gallium trichloride (C2/m, no. 12) / PBEsol / cell volume per atom: 31.7 Å³ per atom [expt.: volume = 29.31 Å³/atom (diffraction)]
wurtzite-derived beryllium silicon nitride / B3LYP / c$_{33}$: 533 GPa / c$_{44}$: 171 GPa / c$_{66}$: 197 GPa
ytterbium(II) chloride (Pbca, no. 61) / rev-vdW-DF2 / calculated bandgap energy: 0.94 eV
hexagonal lanthanum bromide / PBEsol / lattice parameter a: 7.923 Å / unit-cell edge length c: 4.449 Å [expt.: a = 7.97, c = 4.51 Å (Y(OH)3 type)]